Calculated properties

gadolinium ferrite (GdFeO3) in #62 | RPBE | lattice constant a: 5.721 angstrom | cell parameter along the b axis: 7.792 angstrom | lattice parameter c: 5.406 angstrom; vs observed: a = 5.578 Å (powder XRD, on the paper's own axes)
marcasite-type RuSb2 in Pnnm | AM05 | lattice constant a: 5.954 angstrom | cell parameter along the b axis: 6.655 angstrom | lattice parameter c: 3.167 angstrom; vs observed: a = 5.951, b = 6.674, c = 3.179 Å (X-ray diffraction, on the paper's own axes)
fcc copper | r²SCAN+rVV10 | lattice constant a: 3.561 angstrom; vs observed: a = 3.603 Å
Ba3P3O10Cl in #29 | B3LYP | lattice constant a: 14.515 angstrom | cell parameter along the b axis: 5.699 angstrom | lattice parameter c: 14.371 angstrom; vs observed: a = 14.277, b = 5.597, c = 14.159 Å (293 K, diffraction, on the paper's own axes)
silver tantalate (AgTaO3) in #161 | BEEF-vdW | lattice constant a: 5.608 angstrom | lattice parameter c: 13.932 angstrom; vs observed: a = 5.528, c = 13.716 Å (trigonal)
LiOH in P4/nmm | HSE06+D3 | lattice constant a: 3.468 angstrom | lattice parameter c: 4.075 angstrom; vs observed: a = 3.553, c = 4.348 Å (298 K, X-ray powder diffraction)
FeSi-type GaPd | r²SCAN0 | lattice constant a: 4.876 angstrom; vs observed: a = 4.89 Å (FeSi type)
GdScS3 in Pnma | optB86b-vdW | lattice constant a: 7.051 angstrom | cell parameter along the b axis: 9.448 angstrom | lattice parameter c: 6.353 angstrom; vs observed: a = 7.036, b = 9.457, c = 6.383 Å (diffraction, on the paper's own axes)
NaInO2 in R-3m | PBE | lattice constant a: 3.282 angstrom | lattice parameter c: 16.615 angstrom; vs observed: a = 3.235 Å (rhombohedral delafossite, hexagonal setting)
Sr2Si5N8 in #31 | HSE06+D3 | lattice constant a: 5.654 angstrom | cell parameter along the b axis: 6.759 angstrom | lattice parameter c: 9.259 angstrom
PbCuAsS3 in Pmn21 | r²SCANh | lattice constant a: 7.605 angstrom | cell parameter along the b axis: 8.147 angstrom | lattice parameter c: 8.957 angstrom; vs observed: a = 7.636, b = 8.081, c = 8.747 Å (diffraction, on the paper's own axes)
beta-trigermanium tetranitride | r²SCAN+D3 | lattice constant a: 8.023 angstrom | lattice parameter c: 3.074 angstrom; vs observed: a = 8.038, c = 3.074 Å (β)
CoP3 in Im-3 | RPBE | lattice constant a: 7.770 angstrom; vs observed: a = 7.707 Å (skutterudite, 298 K)
dithallium tritelluride (Tl2Te3) in #9 | r2SCAN | lattice constant a: 12.121 angstrom | cell parameter along the b axis: 6.849 angstrom | lattice parameter c: 10.433 angstrom | lattice angle β: 122.34 deg
lanthanum tritelluride (LaTe3) in #63 | optB86b-vdW | lattice constant a: 4.410 angstrom | cell parameter along the b axis: 26.345 angstrom | lattice parameter c: 4.411 angstrom; vs observed: a = 4.404, c = 4.421 Å (single crystal, synchrotron X-ray diffraction, on the paper's own axes)
B6O in R-3m | vdW-DF3-opt2 | lattice constant a: 5.377 angstrom | lattice parameter c: 12.263 angstrom; vs observed: a = 5.37, c = 12.31 Å (rhombohedral, hexagonal axes)